Computed values

chalcopyrite MgGeAs2 by r²SCAN+rVV10 => shear elastic modulus 29 GPa, Young's modulus of elasticity 75 GPa
cubic Hf3Mn2RuO [#216] by r2SCAN meta-GGA => atomic volume 15.2 A^3/atom
triclinic Cu2Sn2O5 [#2] by r²SCAN+rVV10 => E_form -1.31 eV atom⁻¹
ScW2N5 [Cm] by r2SCAN meta-GGA => density 7.19 g/cm³, energy relative to competing phases -13 meV per atom, atomisation energy per atom 6.40 eV atom⁻¹, N(E_F) 0.02 per eV per atom
monoclinic Sc2MgGeP4 [#6] by r²SCAN+rVV10 => E_form -0.99 eV atom⁻¹
Sc3Co3SnGe2 [P-62m] by r2SCAN meta-GGA => maximum local moment m_max 1.54 Bohr magnetons, magnetisation μ_0M 0.00 T, absolute spin polarisation at the Fermi level 0.00 %, lowest energy among non-FM spin configurations, referenced to FM -9 meV per magnetic atom
AlNb3O6 [P-62m] by r2SCAN meta-GGA => density 5.92 g/cm³, energy relative to competing phases 146 meV per atom, atomisation energy per atom 6.61 eV atom⁻¹
tetragonal Ta4MnFe [#129] by r2SCAN meta-GGA => magnetization μ_0M (r2SCAN) 0.00 T
triclinic FeRhO2(SO4) [#2] by r²SCAN+U+rVV10 => computed electronic band gap 1.33 eV
tetragonal Co3Cu2H3 [#139] by r2SCAN meta-GGA => shear elastic modulus 75 GPa, Young's modulus of elasticity 194 GPa
monoclinic NiW2O6 [#12] by r²SCAN+U => maximum local moment m_max 1.68 Bohr magnetons, magnetisation μ_0M 0.00 T, lowest energy among non-FM spin configurations, referenced to FM -33 meV per magnetic atom
rhombohedral Ca2MnAl3 [#166], (21-31) slab by r2SCAN meta-GGA => WF 3.26 eV
monoclinic AgGaNb2S5 [#11] by r²SCAN+rVV10 => atomic volume 19.1 A^3/atom
Heusler Co2ZrSn [Fm-3m] by DFT (PBEsol) => atomic volume 14.9 A^3/atom [experiment: volume 15.13 Å³/atom (diffraction)]
Ho2Mn2Fe2Ge2CN [C2/m] by r2SCAN meta-GGA (remark: 4f moments left out) => total magnetic moment per atom 0.00 μB/atom
FeIn2Si [P21/m], no spin by r2SCAN meta-GGA => atomic volume 18.5 A^3/atom
orthorhombic FeCoAl2 [#74] by r2SCAN meta-GGA => E_form -0.37 eV atom⁻¹
monoclinic LaTm4OsTe4 [#8] by r²SCAN+rVV10 (remark: 4f moments left out; the magnetic order is undecided) => total magnetic moment per atom 0.09 μB/atom
weberite-type Ag2NiCrF7 [#74], (010) slab by r²SCAN+U => surface energy 0.65 J/m2
triclinic TaN2 [#2] by r2SCAN meta-GGA => density 7.70 g/cm³, energy relative to competing phases 55 meV per atom, atomisation energy per atom 6.92 eV atom⁻¹
cubic Y3ScO6 [#206] by diffusion Monte Carlo on cohesion (with LDA's fixed nodes) => DMC cohesive energy 7.22 eV atom⁻¹
rhombohedral InVI3 [#161] by r²SCAN+U+rVV10 => largest altermagnetic band splitting 0.10 eV, mean altermagnetic spin-splitting energy ⟨ΔE⟩ 0.019 eV, energy of the lowest non-altermagnetic order relative to the lowest altermagnetic order 3.2 meV per magnetic atom
orthorhombic Fe3Al2Si4 [#63] by PBEsol+DMFT at 600 K with a fixed double counting, paramagnetic => computed paramagnetic-phase band gap from dynamical mean-field theory 0.0 eV, DMFT mass renormalization 1.26, Sommerfeld coefficient γ per formula unit from DMFT 8.4 mJ/(mol K²), largest single-axis instantaneous local moment from dynamical mean-field theory 1.62 Bohr magnetons, largest screened local moment along one axis from paramagnetic DMFT 0.13 Bohr magnetons
triclinic LaTiVO6 [#2] by r²SCAN+rVV10 => total magnetic moment per atom 0.00 μB/atom
monoclinic PtTiSF6 [#4] by r²SCAN+U+rVV10 => total magnetic moment per atom 0.00 μB/atom
brezinaite (Cr3S4) by r2SCAN meta-GGA => density 3.85 g/cm³, energy relative to competing phases 37 meV per atom, atomisation energy per atom 4.17 eV atom⁻¹ [experiment: density 4.16 g/cm³]
hexagonal Hg3AsSe4Br [#186], (0001) slab, alternative termination by r²SCAN+rVV10 (remark: may be polar) => surface energy 0.25 J/m2
CaLaCo2N2 [P-4m2] by r2SCAN meta-GGA => density 5.75 g/cm³, atomisation energy per atom 4.94 eV atom⁻¹, N(E_F) 0.507 per eV per atom
tetragonal V2GaSn [#139], species: V2Ga V3Ga by r2SCAN meta-GGA => energy given off on taking up solid V3Ga 0 eV per formula unit of V₃Ga, V3Ga uptake by weight in the first reaction step 38.3 %
monoclinic Sc3AlCrN5 [#6] by r2SCAN meta-GGA => E_form -1.74 eV atom⁻¹
tetragonal KV2NSe2 [#123] by r2SCAN meta-GGA => maximum local moment m_max 1.26 Bohr magnetons, magnetisation μ_0M 0.00 T, absolute spin polarisation at the Fermi level 0.00 %, lowest energy among non-FM spin configurations, referenced to FM -20 meV per magnetic atom
hexagonal AlSi3 [#194] by r2SCAN meta-GGA => atomic volume 21.5 A^3/atom